First-principles data

Ge1 S4 Sr1 Zn1 in I-4 | GGA-PBEsol | Debye temperature ΘD from the average sound velocity 279.9 K
K3 Na3 O2 S1 in Cm | r2SCAN meta-GGA | mean clamped-ion dielectric constant 3.103 | long-wavelength refractive index n∞ averaged over polarisation directions 1.761
VCr2 in Fd-3m | GGA-PBEsol | lowest q = 0 optical phonon frequency ν_opt (minus sign if imaginary) 210.4 cm-1
Cd1 Sc1 Zn1 Zr1 in P4mm | r2SCAN+D3(BJ) | ΔEf -0.3 eV/atom
Au3 Mg1 Mn2 in P4/mmm | HISS (remark: not the ground state; without LO-TO splitting) | highest Γ-point phonon frequency 246 cm-1
In7PAs6 in R3m, at 2 GPa | GGA-PBEsol | atomic volume 27 Å^3/atom
Zr3PdAl3Ge2 in P-62m | HSE06 hybrid DFT | DOS within ~0.2 eV of EF 0.510 states/eV per atom
Ga1 H5 K2 in P4/mmm | RPA@r2SCAN | ΔEf -0.1 eV/atom
ordered Cd0.75Zn0.25Se in Amm2 | Stillinger-Weber (force field) (remark: without LO-TO splitting) | highest Γ-point phonon frequency 303 cm-1
ordered In0.25Al0.75N in Pm | GGA-PBEsol | volumetric mass density 4.501 g/cm^3 | mean nearest-neighbour distance 1.914 Å | lattice parameter a 5.194 Å | lattice parameter b 3.200 Å | unit-cell parameter c 5.590 Å | lattice parameter β (conventional cell) 90.33 degrees
Te2 Tl1 Y1 in R3m | BLYP | lowest q = 0 optical phonon frequency ν_opt (minus sign if imaginary) 33.06 cm-1
two-layer pseudowollastonite (CaSiO3), (001) plane strained biaxially by +1% | revPBE0 | calculated Eg (direct) 7.477 eV
Cd3 Ir2 in P-3m1 | r2SCAN meta-GGA | volumetric mass density 12.44 g/cm^3 | mean nearest-neighbour distance 2.694 Å | lattice parameter a 4.519 Å | unit-cell parameter c 5.444 Å | average distance from the Cd site to its first coordination shell 2.939 Å
Br4 Ga1 Hg1 in P-1 | r2SCAN+D3(BJ)+SOC | ΔEf -1.0 eV/atom
MgSc2GeO6 in P-3m1 | HSE06 hybrid DFT | calculated Eg (direct) 0.876 eV
In1 La1 Se2 in R3m, lattice parameters set to YInSe2 values | HSE06 hybrid DFT | calculated Eg (direct) 1.713 eV
Ba1 Cu1 P3 Si2 in P21/m | r2SCAN meta-GGA | electron band mass 0.37 m_e
At4 Cd4 Cl3 F1 in I-42m | r2SCAN+rVV10+SOC (remark: doubtful: the gap is so narrow that the bands may be inverted) | orientationally averaged effective hole mass (harmonic average) 1.266 m_e
Rb2CrF5 in P4/mmm, +3% biaxial strain in the (001) plane | HSE06 hybrid DFT | lattice strain Δd/d0 of the (001) planes -0.568 %
Bi1 Cd1 Cl6 K1 in P312 | EV93 | calculated band gap Eg 4.4 eV
Hf1 Nb3 Zn4 in I4/mmm | PBEsol+SOC | DOS within ~0.2 eV of EF 0.603 states/eV per atom
ordered PbSe0.5Te0.25S0.25 in Cm | GFN1-xTB (tight binding) | arithmetic mean of the Voigt and Reuss shear moduli 22.09 GPa | isotropic Young's modulus in the Voigt–Reuss–Hill (VRH) scheme 60.71 GPa | highest phonon frequency at q = 0 for the cell used in the calculation 249.5 cm-1 | ν_VRH 0.374 | longitudinal sound velocity vl (polycrystalline) 3.479 km/s | shear sound speed (polycrystalline) 1.559 km/s
Mn1 Ru2 Sn1 in R-3m | CHGNet 0.3.0 (machine-learned potential) | highest phonon frequency at q = 0 for the cell used in the calculation 146.3 cm-1
WAlO4 in Cmmm, +1.2% biaxial strain in the (010) plane | GGA-PBEsol | atomic volume 10 Å^3/atom; vs observed: unstrained WAlO4 (C2/m): volume = 9.78 Å³/atom (diffraction)